DFT results

Calculations on the (010) face of Ti$_{3}$V$_{2}$C$_{5}$ (C2/m, monoclinic) (6.3 Å thin film) with DFT (r2SCAN) yield a calculated band gap of 0.00 eV.
Calculations on the (11$\bar{2}$0) face of Ca$_{2}$Au$_{2}$PSb (P3m1, trigonal) (6.7 Å thin film) with hybrid DFT (HSE06) yield a calculated band gap of 1.63 eV.
With hybrid DFT (HSE06), we obtain for the (101) surface of MoCuAl4 (P4/mmm) (16.9 Å film) a calculated band gap of 0.00 eV.
When GaSb (F-43m) is measured, the band gap is 0.8 eV (80 K, optical absorption edge). With DFT-PBEsol, we obtain for GaSb (R$\bar{3}$m, rhombohedral) a calculated band gap of 0.00 eV.